Calculated properties

Within r2SCAN+D3(BJ), an indium dopant on a tungsten site (site 2 of 2) in MoNbSe8W2 in P3m1 (1 in 8) is found to have an a-axis length of 3.377 Å, a length of lattice vector c of 25.83 Å, an average bond length at the dopant site (6 nearest neighbors) of 2.659 Å and a per-atom volume change ΔV/V0 of 1.875 %.
Within PET-OMAD-S (machine-learned potential), a neutral selenium antisite on the tellurium site (site 2 of 2) in Hf2SSeTe2 in Cm (36-atom cell, from the pure elements) (remark: doubtful: it includes the strain energy of another functional's geometry) is found to have a formation energy E_f of -0.76 eV.
Within revTPSS, IrNiPt6Si8 in Cm is found to have a DOS within ~0.4 eV of EF of 0.249 states/eV per atom.
As3Ga2In2N in Fmm2 was studied in DFT (PBEsol), where its ρ equals 5.818 g/cm³, its mean distance to the closest neighbouring atom equals 2.228 Å, its a-axis length equals 7.860 Å, its unit-cell parameter b equals 7.955 Å, its length of lattice vector c equals 11.10 Å and its mean nearest-neighbour (NN) distance of arsenic for a coordination number of 4 equals 2.542 Å.
Within DFT (PBE), anti-CdI2-type dititanium monoxide is found to have a mean atomic volume of 12.3 A^3/atom.
Within DFT-LDA, a neutral vacancy on the gallium sublattice (site 1 of 3) in Ga3O6Sc in Cm (30-atom cell) is found to have a total spin moment ms of the cell of 2.999 μB and a maximum local spin moment of 0.548 μB.
When LaZn (Pm-3m) is measured, a = 3.76 Å (diffraction). CsCl-type LaZn in Pm-3m was studied in DFT (PBE), where its a-axis length equals 3.762 Å, its ρ equals 6.373 g/cm³, its mean distance to the closest neighbouring atom equals 3.258 Å and its shortest nearest-neighbor distance equals 3.258 Å.
Within HSE06 hybrid DFT, the (10-10) surface of hexagonal-diamond Ge in P63/mmc (10.4 Å film, hydrogen-capped) is found to have a conduction band minimum below the vacuum level of 3.31 eV.
Within MACE-MPA-0+D3(BJ) (machine-learned potential), a (11-20) slab of HgMgSeTe in R3m (11.2 Å film) is found to have a surface energy σ of 0.34 J/m2.
Y3ScO6 in R3 was studied in DFT (PBE), where its ΔEf equals -3.53 eV per atom.
A neutral vacancy on the ruthenium sublattice in PdRuSi4 in R-3m (24-atom cell, from the pure elements) was studied in DFT (PBEsol), where its formation energy E_f equals 1.87 eV.
Within PBEsol+D3(BJ), an isolated sheet of portlandite (CaH2O2) (3 layers) is found to have an energy of cleavage of 0.70 J/m2.
Within DFT-LDA, a neutral Te vacancy (site 5 of 5) in W2Mo2Te5SSe2 in Cm (24-atom cell, from the pure elements) (remark: doubtful: it includes the strain energy of another functional's geometry) is found to have a formation energy E_f of 2.64 eV.
Within DFT-LDA, Cu4PtY in F-43m is found to have an a-axis length of 6.886 Å.
Measurements on bulk SiO2 (phase not stated) find a band gap of 9.0 eV (300 K). A (100) slab of silicon dioxide (SiO2) in P21 (13.1 Å film) was studied in HSE06@PBE, where its calculated bandgap energy equals 3.57 eV.
Within optB88-vdW, an isolated sheet of CO2Ti2 in I-4m2 (3 layers) is found to have a hole effective mass mh* harmonically averaged over directions of 2.938 mₑ.
A (100) slab of PdSSe in Pca21 (5.7 Å film) was studied in DFT (PBEsol), where its mean distance to the closest neighbouring atom equals 2.256 Å, its z_max − z_min of the slab's atomic positions equals 4.097 Å and its shortest nearest-neighbor distance equals 2.188 Å.
Within PET-OMat-S (machine-learned potential), the (010) surface of Mg2Hg2ZnTe5 in Cm (6.8 Å film) is found to have a surface energy σ of 0.22 J/m2.
A (100) slab of dicobalt silicide (Co2Si) in Pnma (4.9 Å film) was studied in DFT (PBE), where its work function φ equals 4.60 eV.
A tin dopant on an aluminum site (next to 4 Rh and 4 Ru) in Al5Rh2Ru3 in C2/m (20% Sn) was studied in DFT (PBEsol), where its a-axis length equals 12.83 Å, its unit-cell parameter b equals 4.274 Å, its length of lattice vector c equals 5.248 Å, its average bond length at the dopant site (8 nearest neighbors) equals 2.633 Å and its per-atom volume change ΔV/V0 equals 4.861 %.
As2Nb3V3 in R32 was studied in r2SCAN meta-GGA, where its DOS within ~0.4 eV of EF equals 0.610 states/eV per atom and its energy relative to the composition-weighted average of V3As and Nb3As in their Pm-3n forms equals 59.85 meV/atom.
The (10-11) surface of PtTe in R-3m (6.8 Å film) was studied in PET-MAD-S 1.6 (machine-learned potential), where its surface energy σ equals 0.56 J/m2.
Within DFT (PBEsol), a (100) slab of AlCu3In2O6 in C2/m (10.1 Å film) is found to have a conduction band minimum below the vacuum level of 4.66 eV.
Within DFT (PBE), an antimony dopant on a tantalum site in S3SeTaW in P3m1 (1 in 4) is found to have a DOS within ~0.4 eV of EF of 0.239 states/eV per atom.